Calculated properties

[PET-MAD-S 1.6+D3(BJ) (machine-learned potential)] monoclinic GaInSSe2 (Cc): volume = 29.6 Å3/atom
[vdW-DF-C09] α-Ta2C (P-3m1): volume = 13.7 Å3/atom; vs lab value: volume 13.77 Å³/atom (293 K, diffraction)
[r2SCAN] orthorhombic InScYN3 (Imm2): volume = 13.0 Å3/atom
[HISS] cubic Cu3HfS4 (P-43m): volume = 22.3 Å3/atom
[PET-OMat-S (machine-learned potential)] triclinic BiAg2NaBr3Cl3 (P1): volume = 29.7 Å3/atom
[rVV10] tetragonal GaPd2ZnSr (I-4m2): volume = 21.1 Å3/atom
[mBEEF] Ba2HfTaO6 (Fm-3m): volume = 14.0 Å3/atom
[r2SCAN] tetragonal RhRuSrP2 (I-4m2): volume = 18.6 Å3/atom
[HSE06] orthorhombic ordered Hg0.5Mg0.5Se (Pmc21): volume = 27.9 Å3/atom
[LDA] tetragonal Al3CoPt2 (P4/mmm): volume = 13.0 Å3/atom
[GFN1-xTB (tight binding)] rhombohedral AlGa2BP4 (R3m): volume = 19.6 Å3/atom
[r2SCAN] trigonal SnGeSi4 (P3m1): volume = 22.8 Å3/atom
[BEEF-vdW] Sc2Te3 (C2/c), at 2 GPa: volume = 29.3 Å3/atom; vs lab value: Sc2Te3 (Fddd) at ambient pressure: volume 29.41 Å³/atom (298 K, diffraction)
[MS-B86bl] tetragonal FeAsO4 (I41md) (remark: doubtful): volume = 10.0 Å3/atom; vs lab value: FeAsO4 (P21/c): volume 12.36 Å³/atom (diffraction)
[HSE06] Mg2ScZn6 (P6/mmm): volume = 17.4 Å3/atom
[PET-OMat-S (machine-learned potential)] rhombohedral TlAsF6 (R-3), -3% biaxial strain in the (11-20) plane: volume = 16.3 Å3/atom
[SevenNet-0 (machine-learned potential)] tetragonal AgNiLa2 (P4/mmm): volume = 24.6 Å3/atom
[SevenNet-0+D3(BJ) (machine-learned potential)] monoclinic Bi3SbS3Te3 (Pm): volume = 29.0 Å3/atom
[MACE-MPA-0 (machine-learned potential)] GaBiO4 (Cmmm): volume = 12.4 Å3/atom
[rVV10] trigonal Pt2TiS2Se4 (P3m1): volume = 21.4 Å3/atom
[r2SCAN] rhombohedral ordered Cd0.25Zn0.75Te (R3m): volume = 30.2 Å3/atom
[r²SCAN+D3(BJ)] tetragonal ordered Ge0.5Si0.5C (P-4m2), +1.2% biaxial strain in the (001) plane: volume = 11.2 Å3/atom
[PET-OMAD-S (machine-learned potential)] cubic MgO (Fm-3m), +2% uniaxial strain along [001]: volume = 9.5 Å3/atom; vs lab value: unstrained MgO (Fm-3m): volume 9.31 Å³/atom (296 K, diffraction)
[revTPSS] tetragonal ordered Ge0.125Si0.875 (I-42m): volume = 20.2 Å3/atom